Computed values

Q: What does evGW0@r2SCAN give for In₅AlP₄As₂ in No. 156 (+2.4% biaxial (0001) strain at constant perpendicular cell length)?
A: The calculated band gap E_g is 1.0 eV.

Task: estimate the DD-RSH-CAM result for Zn₂Ga₃AlO₈ in No. 166 (biaxial ε_∥ = -3%, (0001) plane).
Answer: calculated band gap E_g 6.7 eV

Q: What does r2SCANh give for Hg₅Zn₂Se₇ in No. 119?
A: The calculated band gap E_g is 0.3 eV.

Task: estimate the HISS result for In4NPAs2 in R3m (-1% uniaxial strain along [1-100]).
Answer: calculated band gap E_g 0.0 eV

Q: What does MN15 give for MgHg₃S₂Te₂ in No. 6 (biaxial ε_∥ = +1.6%, (001) plane)?
A: The calculated band gap E_g is 1.5 eV.

Task: estimate the HSE12s result for Lu₄SnC₂Sb in No. 187.
Answer: calculated band gap E_g 0.0 eV

Q: What does evGW@r2SCAN give for Hf₃SnO₈ in No. 3?
A: The calculated band gap E_g is 6.4 eV.

Task: estimate the r2SCAN+rVV10 result for Fe₂CoPt₂Ni in No. 99.
Answer: calculated band gap E_g 0.0 eV

Q: What does LAK give for CdHg₂Zn₂Se₅ in No. 119?
A: The calculated band gap E_g is 0.7 eV.

Q: What does GW (G0W0@HSE06) give for wurtzite gallium monophosphide (-2.25% biaxial (11-20) strain at constant perpendicular cell length)?
A: The calculated band gap E_g is 2.1 eV.
In the lab, GaP (P63mc) shows a band gap of 2.19 eV (nanostructure, film, 10 K, photoluminescence excitation).

Task: estimate the HSE06+D3(BJ) result for NSe₂O in No. 2 (P = 2 GPa).
Answer: calculated band gap E_g 1.3 eV

Q: What does PBEsol give for PtAl4Sn in P4/mmm (on the lattice of PtAl4Ge)?
A: The calculated band gap E_g is 0.0 eV.

Task: estimate the DD-PBE0 result for CuAu-ordered GaAlAs₂ (P = 4 GPa).
Answer: calculated band gap E_g 1.8 eV

Task: estimate the HSE06 result for Rh₄Ga₃Ge in No. 123.
Answer: calculated band gap E_g 0.0 eV

Task: estimate the M05-2X result for AgCuIn2Se2S2 in P1.
Answer: calculated band gap E_g 3.6 eV

Task: estimate the optB88-vdW result for TiZrS₃Se in No. 8.
Answer: calculated band gap E_g 0.2 eV